ordered In0.5Al2.5As2Bi [P3m1, #156] was studied in WC, where its density of states within about 0.4 eV of the Fermi energy equals 0.169 states/eV per atom.
UNiP2 [P4/nmm, #129] was studied in PBEsol, where its density of states within about 0.2 eV of the Fermi energy equals 1.290 states/eV per atom, its DOS spin polarization near EF equals 63.89 % and its highest spin magnetic moment among all atomic sites equals 1.070 μ_B.
Within PBEsol, Sc3Pt4Zn2 [C2/m, #12] is found to have an average volume per atom of 16.5 Å³ per atom.
Within HSE06, ZrScC4 [P6/mmm] (on the lattice of ZrScB4) is found to have a calculated electronic band gap of 0.00 eV.
ordered GeSe0.25Te0.75 [Pmc21, #26] (+3% (001) biaxial strain) was studied in HSE03, where its calculated Eg^dir equals 0.780 eV.
IrCu4Ag [P3m1, #156] (under uniaxial strain of +2% in the [11-20] direction) was studied in BEEF-vdW, where its average volume per atom equals 14.0 Å³ per atom.
In experiments on AgGaP2Se6 (α, orthorhombic, Pbca), the band gap is 2.6 eV. Within HSE06+D3, AgGaP2Se6 [P-31c, #163] is found to have a calculated electronic band gap of 1.47 eV.
CCl2F3I [Cmce, #64] was studied in r2SCAN+D3(BJ), where its average volume per atom equals 21.0 Å³ per atom.
Within HSE06, Cu2ZnCdGa2S6 [P1] (+2.4% biaxial strain in the (001) plane, other dimensions held) is found to have a calculated electronic band gap of 1.48 eV.
VWB4 [Pmmm] was studied in r2SCAN+SOC, where its density of states within about 0.2 eV of the Fermi energy equals 0.422 states/eV per atom.
As measured, FeCo2Ga (Fm-3m) at ambient pressure has a volume of 11.80 Å³/atom (diffraction). L21 FeCo2Ga (6 GPa) was studied in r2SCAN, where its average volume per atom equals 11.1 Å³ per atom.
TcOF4 [C2/c] was studied in rVV10, where its Hill shear modulus equals 9.06 GPa, its E_VRH equals 23.27 GPa and its Hill-averaged Poisson ratio equals 0.284.
Sc3Zr2Co2 [C2/m] (at 8 GPa) was studied in PBEsol, where its density of states within about 0.2 eV of the Fermi energy equals 1.052 states/eV per atom.
Within r2SCAN, Eu2YAl6Ge6 [P-31m, #162] (remark: doubtful: it includes the strain energy of another functional's geometry) is found to have an E_form of -0.51 eV/atom.
CdMnS2 [Cm, #8] (+0.5% (100) biaxial strain) was studied in PBEsol, where its magnetic moment equals 0.00 μB/atom.
In experiments on C6H4BCl3N2Se (C2/m) at ambient pressure, the volume is 14.43 Å³/atom (296 K, diffraction). C6H4BCl3N2Se [C2/m, #12] (6 GPa) was studied in r2SCAN+rVV10, where its average volume per atom equals 11.3 Å³ per atom.
Within r2SCAN, Ir2PtPd [P4/mmm] (on the lattice of Ir2PtNi) is found to have a mean nearest-neighbor separation of 2.653 Å and a mean distance d_avg of the 12 nearest atoms from the Pd site of 2.675 Å.
CoAsS [P21/c, #14] was studied in HSE06, where its calculated Eg^dir equals 1.437 eV.
Zr5Te4 [I4/m] (-1.6% biaxial strain in the (001) plane) was studied in SevenNet-0 (machine-learned potential), where its strain energy equals 3.450 meV/atom and its mean in-plane stress σ∥ (positive = tensile) equals -1.428 GPa.
Within r2SCAN, ordered W0.5Mo0.5O3 [P4/mmm, #123] (2.5 GPa) is found to have a relative volume change of -1.005 %.
Within r2SCAN, NiCu [Pm-3m, #221] is found to have a density of states within about 0.2 eV of the Fermi energy of 1.421 states/eV per atom, an avg. Fermi velocity vF of 1.986 10⁵ m/s, a DOS spin polarization near EF of -68.79 % and a highest spin magnetic moment among all atomic sites of 0.228 μ_B.
Within r2SCAN, Mg8SeTe7 [Fmm2] is found to have an E_form of -1.10 eV/atom.
Within PBEsol, CsRbAgBi [Ama2, #40] is found to have an effective mass of electrons of 0.18 m_0.
Ca2MgNi4Al3 [P-4m2, #115] (under uniaxial strain of +1.6% in the [001] direction) was studied in r2SCAN, where its average volume per atom equals 17.3 Å³ per atom.
Within rVV10, VSn2S4Se2 [Cm, #8] (antiferromagnetic order between adjacent (010) planes) is found to have a density of states within about 0.4 eV of the Fermi energy of 0.421 states/eV per atom, a highest spin magnetic moment among all atomic sites of 0.907 μ_B and a relative energy vs. FM start of -0.28 meV per V atom.
In experiments on Ta3Sn (Pm-3n), a = 5.278 Å (beta-W type, polycrystal, X-ray diffraction). A15 Ta3Sn was studied in PBEsol, where its ρ equals 15.09 g/cm3, its mean nearest-neighbor separation equals 2.708 Å, its lattice constant a equals 5.261 Å and its mean distance d_avg of the 14 nearest atoms from the Ta site equals 3.057 Å.
Hg6S5Te [C2, #5] was studied in vdW-DF-cx (remark: doubtful: it includes the strain energy of another functional's geometry), where its E_form equals -0.14 eV/atom.
Within vdW-DF-cx, FeInO4 [P21/c, #14] (remark: doubtful: it includes the strain energy of another functional's geometry) is found to have an E_form of -1.42 eV/atom.
Within HISS, Mn2GeI6 [C2/m, #12] is found to have a reciprocal of the direction-averaged inverse hole effective mass of 0.710 m_0 and a highest spin magnetic moment among all atomic sites of 4.736 μ_B.
Within HSE06, Cu2ZnTiSe4 [I-42m, #121] is found to have a calculated Eg^dir of 1.603 eV.
In5GaP4Sb2 [Cm, #8] (+1.6% (001) biaxial strain) was studied in PET-OMat-S (machine-learned potential), where its strain energy equals 3.946 meV/atom and its mean in-plane stress σ∥ (positive = tensile) equals 1.347 GPa.
Within PET-OMat-S (machine-learned potential), K2ScTlCl6 [R3, #146] (R3 atomic arrangement with 30% mixed pairs) is found to have an E_form of -2.04 eV/atom.